Computed values

vacancy-ordered double perovskite Cs2SnBr6 [Fm-3m, No. 225], at the r2SCAN+rVV10 geometry | mBJ | calculated Eg: 2.38 eV
Ca4LaO(BO3)3 [Cm, No. 8] | revTPSS | ΔHf: -2.99 eV per atom
CsCl-type TlBr | revTPSS | ΔHf: -0.83 eV per atom; vs measured: formation enthalpy = -173.2 kJ/mol (298.15 K)
V [Im-3m] | hybrid DFT (HSE06) | unit-cell edge length a: 2.983 Å; vs measured: a = 3.03 Å (bcc)
A15 Nb3Au | optB88-vdW | ΔHf: -0.10 eV per atom
Ba2YInTe5 [Cmc2_1, No. 36], at the r2SCAN+rVV10 geometry | B3LYP | calculated lowest direct bandgap: 1.73 eV; vs measured: band gap = 1.36 eV (powder, diffuse reflectance)
tetragonal scheelite BiVO4 | revPBE | high-frequency dielectric constant ε∞: 6.85
VCo3 [P6_3/mmc, No. 194] | r2SCAN+D4 | spin moment per V atom: 1.17 μB | spin moment per Co atom: 1.19 μB
cubic RbBH4 [F-43m, No. 216] | PBE0 | ΔHf: -0.42 eV per atom; vs measured: RbBH4 (Fm-3m): formation enthalpy = -56.6 kcal/mol (298 K)
Hg2SO4 [P2/c, No. 13] | rev-vdW-DF2 | unit-cell edge length a: 6.312 Å | unit-cell edge length b: 4.476 Å | unit cell dimension c: 8.512 Å | ∠(a, c): 92.44 °; vs measured: a = 6.28, b = 4.427, c = 8.367 Å (X-ray diffraction, on the paper's own axes)
C14 YOs2 [P6_3/mmc, No. 194] | PET-OMATPES (a learned potential that was trained on r2SCAN), at its own relaxed structure and not DFT's | ΔHf: -0.37 eV per atom; vs measured: formation enthalpy = -74.4 kJ/mol (powder, direct synthesis calorimetry at 1473 K)
beta-Ga2O3 [C2/m, No. 12], at the r²SCAN equilibrium geometry | G0W0@PBE | calculated Eg: 4.44 eV; vs measured: band gap = 4.85 eV (300 K)
CoCO3 [R-3c, No. 167] | B3LYP | unit-cell edge length a: 4.695 Å | unit cell dimension c: 15.166 Å; vs measured: a = 4.662, c = 14.955 Å (powder, X-ray diffraction)
B1 BaS | hybrid DFT (HSE06) | unit-cell edge length a: 6.409 Å; vs measured: a = 6.37 Å (face-centered cubic)
Tl4Ta2S11 [P-1], on the r2SCAN+rVV10 structure | PBE0 | calculated lowest direct bandgap: 2.87 eV
hexagonal Ce2O3 | revPBE | magnetic moment per atom: 0.40 μB per atom
m-Li2ZrO3 | DFT (LDA) | ΔHf: -3.04 eV per atom; vs measured: formation enthalpy = -1762.3 kJ/mol (298 K)
NaCeP2Se6 [P21/c] | DFT-PBE | unit-cell edge length a: 12.527 Å | unit-cell edge length b: 7.823 Å | unit cell dimension c: 11.808 Å | ∠(a, c): 112.89 °
alpha-BiB3O6 [C2, No. 5] | DFT-PBEsol | incompressibility: 46 GPa; vs measured: bulk modulus = 38 GPa (high-pressure powder XRD)
perovskite GdMnO3 | vdW-DF2 | spin moment per Gd atom: 6.81 μB | spin moment per Mn atom: 3.02 μB
NaNO2 [Imm2] | hybrid DFT (HSE06) | cell volume per atom: 13.5 Å³ per atom; vs measured: volume = 13.00 Å³/atom (30 K, diffraction)
alpha-WB | r2SCAN0 | ΔHf: -0.40 eV per atom; vs measured: formation enthalpy = -71.1 kJ/mol (tetragonal, 298 K)
TiCl4 [P21/c] | LAK | cell volume per atom: 28.7 Å³ per atom; vs measured: volume = 29.62 Å³/atom (150 K, diffraction)
bixbyite Y2O3 | r2SCAN+D4 | ΔHf: -3.92 eV per atom; vs measured: formation enthalpy = -1905.3 kJ/mol (298 K)